First-principles data

crystal; symmetry; case; method; remark; result; experiment
ScTi4TaGa8; C2/m; -; PET-MAD-S 1.6 (machine-learned potential); -; formation energy per atom -0.47 eV/atom; -
Eu2AuAsP; Cmc21; -; PBE+U; -; formation energy per atom -0.89 eV/atom; -
BaSnHf2O6; Pmm2; -; LDA; -; volume 13.8 Å³ per atom; -
YSi2NbO8; I-4m2; -; PBE; -; bulk modulus B 191 GPa; -
rutile WO2; P42/mnm; -; PBE; -; volume 11.3 Å³ per atom; WO2 (P21/c): volume = 11.09 Å³/atom (diffraction)
ordered TiGa0.5Al0.5; Pmm2; -; PET-OMat-S (machine-learned potential); -; bulk modulus B 109 GPa; -
Ta2TiVC4; C2/m; uniaxially strained by +2.4% along [010], zero transverse strain; optB86b-vdW; -; DOS near EF (about ±0.2 eV) 0.431 states/eV per atom; -
Ir3Co; Cmmm; +1.5% biaxial strain in the (001) plane; PW91; -; "DOS near EF (about ±0.4 eV) 1.204 states/eV per atom; max. atomic spin moment ms 1.452 μ_B"; -
ordered In0.5Ga0.5Se; P3m1; -; PET-OMat-S+D3(BJ) (machine-learned potential); -; volume 26.8 Å³ per atom; -
TaO2; -; sheet; LDA; -; work function Φ 7.14 eV; -
SiO2; P6222; -; PBEsol; -; energy relative to the C2/c phase -12.09 meV/atom; -
Sr3Ti2SnO9; P4/mmm; -1.6% axial strain in the [001] direction; PBE; -; CBM effective mass 0.62 mₑ; -
BaZrAu4Al4; P4mm; under 2 GPa; PBE; -; DOS near EF (about ±0.2 eV) 0.508 states/eV per atom; -
PbHgSe2; R-3m; under 1.5 GPa; PBE; doubtful; DOS near EF (about ±0.2 eV) 0.171 states/eV per atom; -
Ru2AsS; Pmm2; -; PBEsol; -; "DOS near EF (about ±0.2 eV) 0.507 states/eV per atom; average Fermi velocity 3.660 10⁵ m/s"; -
GeBi4Te7; P-3m1; under 4 GPa; HSE06@PBE; doubtful: the step to a band edge, which was taken from another method's bands, may not hold here; computed smallest valence-to-conduction band gap at the same k-point 0.453 eV; GeBi4Te7 (P-3m1) at ambient pressure: band gap = 0.21 eV (powder, temperature dependence of resistivity in the intrinsic region)
VWO5; Amm2; at the lattice parameters of IrWO5; r2SCAN; -; magnetic moment 0.13 μB/atom; -
full-Heusler LiIrGa2; -; biaxially strained by +1.5% in the (001) plane; SevenNet-0 (machine-learned potential); -; volume 14.2 Å³ per atom; unstrained LiIrGa2 (Fm-3m): volume = 13.53 Å³/atom (diffraction)
DyPtBi; F-43m; -; PET-OMat-S (machine-learned potential); without LO-TO splitting; maximum zone-center phonon frequency (no LO-TO splitting) 125 cm⁻¹; -
K2MoCl3Br3; R3m; -2.25% axial strain in the [0001] direction; PBE; -; "lattice parameter a 7.376 Å; lattice parameter c 17.35 Å; mass per unit volume 3.170 g/cm3; average distance from each atom to its closest neighbor 2.706 Å; shortest K–neighbor distance in the first coordination shell 3.555 Å; maximum first-shell K–neighbour separation r_max 3.692 Å"; -
Ba2LaSbO6; R-3; +2% biaxial strain in the (0001) plane; PBE; without LO-TO splitting; maximum zone-center phonon frequency (no LO-TO splitting) 647 cm⁻¹; -
ordered Ti2In0.5Al0.5N; P-6m2; biaxially strained by +2.4% in the (11-20) plane; PBEsol; -; "DOS near EF (about ±0.2 eV) 0.508 states/eV per atom; energy difference ΔE with respect to the unstrained lattice 15.61 meV/atom; avg. in-plane stress (+ = tension) 7.516 GPa"; -
rock-salt LiBr; Fm-3m; under 20 GPa; RPBE; -; volume 15.0 Å³ per atom; LiBr (Fm-3m) at ambient pressure: volume = 20.81 Å³/atom (diffraction)
rock-salt PbTe; Fm-3m; biaxially strained by +2.4% in the (111) plane; LDA; -; "energy difference ΔE with respect to the unstrained lattice 7.308 meV/atom; avg. in-plane stress (+ = tension) 1.480 GPa"; -
delafossite CuRhO2; R-3m; -; PBEsol; -; volume 11.5 Å³ per atom; volume = 11.71 Å³/atom (diffraction)
AlZr; P-6m2; -; PBE+SOC; -; DOS near EF (about ±0.2 eV) 1.167 states/eV per atom; -
Pb2ZrTiO6; P4mm; -0.75% uniaxial strain along [100]; PBEsol; doubtful; orientationally averaged effective hole mass (harmonic average) 0.494 mₑ; -
NiCu2Zn; P4/mmm; +2% (001) biaxial strain, out-of-plane dimension fixed; PET-MAD-S 1.6 (machine-learned potential); -; "energy difference ΔE with respect to the unstrained lattice 8.446 meV/atom; avg. in-plane stress (+ = tension) 5.572 GPa"; -
Na3CuBr4; P-43m; -; PBE; without LO-TO splitting; maximum zone-center phonon frequency (no LO-TO splitting) 172 cm⁻¹; -
ZrSnTe4; -; sheet; PBE; -; DOS near EF (about ±0.2 eV) 0.308 states/eV per atom; -
K2FeSe2O6; R-3m; -; r2SCAN; -; magnetic moment 0.00 μB/atom; -
In2NAs; R3m; +1% axial strain in the [0001] direction; MACE-MPA-0 (machine-learned potential); -; "energy difference ΔE with respect to the unstrained lattice 0.701 meV/atom; uniaxial stress σ (positive in tension) 1.016 GPa"; -